DFT results

At the DFT (r2SCAN) level, CoCu7 (#225) (remark: not the ground state) shows a density of 9.085 g/cm³, a mean distance to the nearest neighbour of 2.534 Å, a lattice constant a of 7.168 Å and a mean distance from the Cu site to its 12 nearest neighbours of 2.534 Å.

According to DFT (r2SCAN), LaPdRhTi2 (#42) has a density of 7.244 g/cm³, a mean distance to the nearest neighbour of 2.691 Å, a mean distance from Rh to its 5 nearest neighbours of 2.547 Å and a mean distance from Pd to its 5 nearest neighbours of 2.613 Å.

At the DFT (r2SCAN) level, zinc-blende AlP (F-43m) (-1% uniaxial strain along [110]) shows a density of 2.361 g/cm³, a mean distance to the nearest neighbour of 2.362 Å, a shortest distance from P to its first shell of neighbours of 2.362 Å, a longest distance from P to its first shell of neighbours of 2.369 Å and a mean transverse strain of 0.245 %. Experiment gives unstrained AlP (zincblende, F-43m) a density of 2.424 g/cm³ (calculated from crystal structure).

At the DFT (r2SCAN) level, ZnAl2SiN4 (I-42m) shows a density of 4.092 g/cm³, a mean distance to the nearest neighbour of 1.821 Å, a lattice constant a of 4.408 Å, a lattice constant c of 8.498 Å and a mean distance from the Al site to its 4 nearest neighbours of 1.890 Å.

According to DFT (r2SCAN), CP3Zr4 (#221) has a density of 5.661 g/cm³, a mean distance to the nearest neighbour of 2.583 Å, a lattice constant a of 5.165 Å, a mean distance from C to its 6 nearest neighbours of 2.583 Å and a mean distance from P to its 6 nearest neighbours of 2.583 Å.

At the DFT (PBEsol) level, PrPt5 (#191) shows a density of 17.21 g/cm³, a mean distance to the nearest neighbour of 2.738 Å, a lattice constant a of 5.333 Å, a lattice constant c of 4.371 Å and a mean distance from the Pr site to its 18 nearest neighbours of 3.325 Å. In the lab, PrPt5 (P6/mmm) shows a = 5.35, c = 4.39 Å (quoted from Pearson's handbooks).

At the DFT (r2SCAN) level, MoSiTa2 (#131) shows a density of 12.74 g/cm³, a mean distance to the nearest neighbour of 2.583 Å, a lattice constant a of 5.033 Å, a lattice constant c of 5.001 Å and a mean distance from the Ta site to its 14 nearest neighbours of 2.918 Å.

At the DFT (PBEsol) level, MgTi2O5 (magnesium dititanate) (#59) shows a density of 3.458 g/cm³, a mean distance to the nearest neighbour of 1.850 Å, a lattice constant a of 3.356 Å, a lattice constant b of 11.92 Å, a lattice constant c of 4.802 Å and a mean distance from the Mg site to its 8 nearest neighbours of 2.354 Å. In experiments on MgTi2O5 (Cmcm), the density is 3.58 g/cm³.

At the hybrid DFT (HSE06) level, CdPb4Se5 (#87) shows a density of 7.868 g/cm³, a mean distance to the nearest neighbour of 2.922 Å, a lattice constant a of 9.592 Å, a lattice constant c of 6.129 Å and a mean distance from the Se site to its 6 nearest neighbours of 3.046 Å.

At the DFT (r2SCAN) level, B3C2GaRh4Y2 (#38) shows a density of 7.402 g/cm³, a mean distance to the nearest neighbour of 1.936 Å, a lattice constant a of 5.493 Å, a lattice constant b of 5.420 Å, a lattice constant c of 10.79 Å and a mean distance from B to its nearest neighbour of 1.498 Å.

At the r2SCAN+D3(BJ) level, Al2Te5 (#36) shows a density of 4.993 g/cm³, a mean distance to the nearest neighbour of 2.663 Å, a lattice constant a of 4.164 Å, a lattice constant b of 16.02 Å, a lattice constant c of 13.80 Å and a mean distance from the Al site to its 4 nearest neighbours of 2.650 Å.

According to DFT (r2SCAN), zincblende zinc telluride (+1.2% [110] uniaxial strain) has a density of 5.584 g/cm³, a mean distance to the nearest neighbour of 2.648 Å, a shortest distance from Te to its first shell of neighbours of 2.648 Å, a longest distance from Te to its first shell of neighbours of 2.655 Å and a mean transverse strain of -0.335 %. In the lab, unstrained ZnTe (cubic, F-43m) shows a density of 5.72 g/cm³ (298 K).